DFT results

crystal	space group	measured	theory	volume [Å^3/atom]
ScV2O4	I41/amd	-	r2SCAN	11.2
CdCu<sub>22</sub>Eu<sub>6</sub>	Fm-3m, #225	-	r2SCAN	16.3
2H-tantalum(IV) selenide	-	volume 21.58 Å³/atom (diffraction)	r2SCAN	23.4
Sm18Si4As17	P-3m1	-	r2SCAN	25.6
AsPt<sub>8</sub>Si<sub>7</sub>Ti<sub>8</sub>	F-43m, #216	-	PBEsol	16.7
Ba3SiO	Pnma	-	r²SCAN+rVV10	30.4
BiCaPd<sub>6</sub>	P-6m2, #187	-	r2SCAN	17.2
Mn<sub>11</sub>Na<sub>4</sub>O<sub>24</sub>	C2/m, #12	-	r²SCAN+U	12.3
Ga<sub>7</sub>O<sub>48</sub>Pd<sub>2</sub>Sc<sub>23</sub>	P1, #1	-	HSE06	11.4
Al<sub>2</sub>O<sub>6</sub>SrTh	I-42m, #121	-	r2SCAN	10.7
N<sub>3</sub>WY	C2/c, #15	-	r2SCAN	15.2
CrO<sub>24</sub>Sr<sub>7</sub>Ta<sub>4</sub>V<sub>4</sub>	Pc, #7	-	r²SCAN+U	12.5
Mg4Zn7Al10	P-3	-	r2SCAN	16.3
Ta3Co16	R3	-	r2SCAN	11.8
LaNiO<sub>3</sub>	R-3, #148	LaNiO3 (R-3c): volume 11.25 Å³/atom (diffraction)	HSE06	11.3
rhombohedral barium bismuth oxide	R-3, #148	volume 16.58 Å³/atom (diffraction)	r2SCAN	16.6